| Formula | Symmetry | Case | Theory | Remark | Volume [Å³/atom] | experimental value |
|---|---|---|---|---|---|---|
| Fr2KYI6 | Fm-3m | - | MS1 | - | 53 | - |
| BaCaBiAsO6 | R3 | - | HSE06 | - | 14 | - |
| Sr2TeI2 | P-3m1 | - | r2SCAN+D3(BJ) | - | 42 | - |
| ordered Sr0.75Ca0.25Br2 | I4/mmm | - | PET-MAD-S 1.6 (machine-learned potential) | - | 33 | - |
| beta-Mg2Si | - | biaxial ε_∥ = +2%, (001) plane | HSE06 | - | 22 | unstrained Mg2Si (Fm-3m): volume 21.22 Å³/atom (diffraction) |
| MgC2 | P42/mnm | +1.6% biaxial strain in the (110) plane | MACE-MPA-0 (machine-learned potential) | - | 13 | - |
| D022 NbPd3 | I4/mmm | - | r²SCAN | - | 15 | volume 15.01 Å³/atom (diffraction) |
| CrB4 | Immm | -0.8% biaxial strain in the (001) plane | PBEsol | - | 7 | unstrained CrB4 (Immm): volume 7.45 Å³/atom (diffraction) |
| Y2PdAg | P4/mmm | - | PET-OMAD-S (machine-learned potential) | - | 22 | - |
| CaInGeH | P3m1 | - | PBEsol | - | 20 | - |
| NiAgPb4 | P4/mmm | - | OFR2 | - | 25 | - |
| ordered Ta1.5Nb0.5W | P4/mmm | - | PBEsol | - | 17 | - |
| Tl2PbBr2I2 | C2/m | - | r²SCAN | - | 39 | - |
| KRbAg2O4 | Amm2 | - | PBEsol | - | 20 | - |
| Cs2TeI6 | Fm-3m | - | r2SCAN+D3(BJ)-ATM | - | 45 | - |
| NbIrCo2 | P4/mmm | -1.6% biaxial strain in the (110) plane | r²SCAN | - | 13 | - |
| RbYIn2Cl6 | R3 | - | r²SCAN | - | 34 | - |
| Ni5AuAg2 | Fmm2 | - | HISS | doubtful | 14 | - |
| Al2S2Se | Immm | - | optB88-vdW | - | 20 | - |
| ScGe | Cmcm | - | HSE06 | - | 19 | - |
| MgCdSe2 | P-4m2 | - | LDA | - | 26 | - |
| PbAg2Se2 | P-3m1 | - | LDA | - | 23 | - |
| Cu2SnS3 | Imm2 | at 6 GPa | HSE06 | - | 19 | Cu2SnS3 (Cc) at ambient pressure: volume 20.06 Å³/atom (293 K, diffraction) |
| Ag2InGaSeTe3 | P1 | at a pressure of 6 GPa | r²SCAN | - | 27 | - |
| wurtzite-kesterite Ag2ZnSnS4 | - | - | r²SCAN | - | 23 | - |
| Hf3MoGa2 | P2/m | - | r²SCAN | - | 18 | - |
| Rh2CuSi | Fm-3m | - | rev-vdW-DF2 | - | 13 | - |
| LiS8 | P-1 | at a pressure of 6 GPa | optB88-vdW | - | 18 | - |
| Ba2Y2O5 | C2/m | uniaxially strained by -1.5% along [100] | r²SCAN | - | 17 | - |
| Al2SSe2 | Imm2 | - | MACE-MPA-0 (machine-learned potential) | - | 25 | - |
| CuCl3 | C2/m | uniaxially strained by -3.6% along [001] | rVV10 | - | 22 | - |
| LaTi2Ir3 | P4/mmm | - | HISS | - | 17 | - |